Computed values

GaBPAs [R3m, No. 160]
functional: r2SCAN meta-GGA
lattice parameter a: 3.604 angstrom
cell parameter along the c axis: 18.10 angstrom
ρ: 4.563 g/cc
mean nearest-neighbor separation: 2.157 angstrom

1T-SnSe2
functional: PBE+D3(BJ)
lattice parameter a: 3.835 angstrom
cell parameter along the c axis: 6.000 angstrom
ρ: 6.013 g/cc
mean nearest-neighbor separation: 2.727 angstrom
d_min(Sn–first shell): 2.727 angstrom
maximum first-shell bond length around tin: 2.727 angstrom
measured: a = 3.83 Å (CdI2-type layered, single crystal, HRTEM), density 6.01 g/cm³ (trigonal)

TiMoH [Amm2, No. 38], biaxially strained by -0.8% in the (001) plane
functional: DFT (PBEsol)
lattice parameter a: 4.099 angstrom
unit-cell edge length b: 3.356 angstrom
cell parameter along the c axis: 4.905 angstrom
ρ: 7.130 g/cc
mean nearest-neighbor separation: 1.907 angstrom
d_min(H–first shell): 1.791 angstrom

WRuIr2O8 [Cmmm, No. 65], biaxially strained by -1% in the (010) plane
functional: DFT (PBE)
lattice parameter a: 6.438 angstrom
unit-cell edge length b: 6.674 angstrom
cell parameter along the c axis: 6.126 angstrom
ρ: 10.06 g/cc
mean nearest-neighbor separation: 1.951 angstrom
d_min(Ir–first shell): 1.989 angstrom

Pt3PdGeSi3 [Pm], +1.5% biaxial strain in the (100) plane
functional: r2SCAN meta-GGA
lattice parameter a: 5.571 angstrom
unit-cell edge length b: 3.654 angstrom
cell parameter along the c axis: 6.134 angstrom
ρ: 11.28 g/cc
mean nearest-neighbor separation: 2.435 angstrom
d_min(Si–first shell): 2.404 angstrom

In5GaP2Sb4 [Cm, No. 8], biaxially strained by +2% in the (001) plane
functional: DFT (PBE)
lattice parameter a: 23.79 angstrom
unit-cell edge length b: 4.574 angstrom
cell parameter along the c axis: 7.701 angstrom
ρ: 5.031 g/cc
mean nearest-neighbor separation: 2.677 angstrom
d_min(In–first shell): 2.594 angstrom

CSi7 [Amm2, No. 38]
functional: r2SCAN meta-GGA
lattice parameter a: 3.646 angstrom
unit-cell edge length b: 7.357 angstrom
cell parameter along the c axis: 10.39 angstrom
ρ: 2.486 g/cc
mean nearest-neighbor separation: 2.143 angstrom
d_min(C–first shell): 1.994 angstrom

Hf3SnO8 [Amm2, No. 38], uniaxial strain ∥ [001]: +0.75%
functional: DFT (PBE)
lattice parameter a: 3.569 angstrom
unit-cell edge length b: 7.230 angstrom
cell parameter along the c axis: 10.70 angstrom
ρ: 9.405 g/cc
mean nearest-neighbor separation: 2.047 angstrom
d_min(Sn–first shell): 2.047 angstrom

Ba2CeMoS6 [P4/mmm, No. 123]
functional: DFT (PBEsol)
lattice parameter a: 5.019 angstrom
cell parameter along the c axis: 9.970 angstrom
ρ: 4.648 g/cc
mean nearest-neighbor separation: 2.646 angstrom

delafossite CuTaN2 [R-3m]
functional: r2SCAN meta-GGA
lattice parameter a: 3.143 angstrom
cell parameter along the c axis: 17.43 angstrom
ρ: 9.105 g/cc
mean nearest-neighbor separation: 1.912 angstrom
measured: a = 3.136, c = 17.438 Å (293 K, diffraction)

CaMgAsI [Pmm2, No. 25]
functional: DFT (PBEsol)
lattice parameter a: 4.498 angstrom
unit-cell edge length b: 4.709 angstrom
cell parameter along the c axis: 6.751 angstrom
ρ: 3.091 g/cc
mean nearest-neighbor separation: 2.719 angstrom

Hf2SSe2Te [P3m1, No. 156], biaxially strained by -1.2% in the (0001) plane
functional: PBE+D3(BJ)
lattice parameter a: 3.666 angstrom
cell parameter along the c axis: 12.40 angstrom
ρ: 7.760 g/cc
mean nearest-neighbor separation: 2.649 angstrom
d_min(Te–first shell): 2.868 angstrom
maximum first-shell bond length around tellurium: 2.868 angstrom